DFT results

[r2SCAN+rVV10] Sr3CaS4 [Cmmm]: bulk modulus B0 = 56 GPa
[r2SCAN+U] Fe2TeO6 [P42/mnm]: bulk modulus B0 = 203 GPa
[r2SCAN+rVV10] ordered Cs1.875Rb0.125TaI6 [#216]: bulk modulus B0 = 14 GPa
[r²SCAN] Nb5Ga13 [Cmmm]: bulk modulus B0 = 138 GPa
[r2SCAN+rVV10] As2Te3O11 [#2]: bulk modulus B0 = 38 GPa
[r2SCAN+rVV10] KSbTe2 [#166]: bulk modulus B0 = 31 GPa
[r2SCAN+rVV10] Ag8CrSb7S8 [P1]: bulk modulus B0 = 41 GPa
[r²SCAN] IrZn [#187]: bulk modulus B0 = 234 GPa
[r²SCAN] orthorhombic barium metasilicate: bulk modulus B0 = 61 GPa
[r²SCAN] LaNi4As2 [#136]: bulk modulus B0 = 142 GPa
[r2SCAN+rVV10] Nd4ZnTe3 [#65]: bulk modulus B0 = 60 GPa
[r²SCAN] MgBeO2 [#122]: bulk modulus B0 = 164 GPa
[r²SCAN] copper selenophosphate [#215]: bulk modulus B0 = 72 GPa
[r²SCAN] Fe2Co5Ga [#55]: bulk modulus B0 = 183 GPa
[GGA-PBEsol] cubic antiperovskite MgNi3C: bulk modulus B0 = 194 GPa; vs experiment: bulk modulus = 156.9 GPa (powder, synchrotron XRD in a diamond anvil cell to 32 GPa)
[r²SCAN] Hf5Zn3 [#123]: bulk modulus B0 = 120 GPa
[r²SCAN] NdCu2Ge2 [I4/mmm]: bulk modulus B0 = 107 GPa
[r²SCAN] Sr2NiNbO6 [#87]: bulk modulus B0 = 166 GPa
[r²SCAN] Fe3Co [#123]: bulk modulus B0 = 198 GPa
[r2SCAN+rVV10] dizinc stannate [#55]: bulk modulus B0 = 174 GPa; vs experiment: Zn2SnO4 (inverse cubic spinel, Fd-3m): bulk modulus = 150 GPa (300 K, high-pressure synchrotron powder XRD)
[GGA-PBEsol] YZr2Sn [#63]: bulk modulus B0 = 81 GPa
[r²SCAN] infinite-layer NdNiO2: bulk modulus B0 = 169 GPa
[r2SCAN+rVV10] Gd2Hg [#139]: bulk modulus B0 = 58 GPa
[r²SCAN] Zr16FeSi7 [#97]: bulk modulus B0 = 126 GPa
[r²SCAN] Tb2SiO4Se [#57]: bulk modulus B0 = 121 GPa
[r²SCAN] Mn3O5(OH) [#8]: bulk modulus B0 = 152 GPa
[r²SCAN] RhPt2 [#139]: bulk modulus B0 = 251 GPa
[r²SCAN] Sr2LaPt [#129]: bulk modulus B0 = 25 GPa
[r²SCAN] InAl3N4 [Cm]: bulk modulus B0 = 189 GPa
[r2SCAN+rVV10] Ca2CdSe3 [#9]: bulk modulus B0 = 41 GPa
[r²SCAN] Li2AgIn [F-43m]: bulk modulus B0 = 49 GPa
[r²SCAN] Sr17MnCu18P18 [#156]: bulk modulus B0 = 67 GPa